Simulation summary

crystal	symmetry	system	method	theoretical Eg [eV]	experimental value
Sc4Bi2O	I4/mmm	(100) surface, 6.4 Å film	HSE06	0.00	-
silver copper indium selenide (AgCuIn2Se4)	I-42m	(100) face, 8.9 Å thin film	r²SCAN	0.53	AgCuIn2Se4 (alloy, I-42d): band gap = 1.14 eV (film, optical absorption)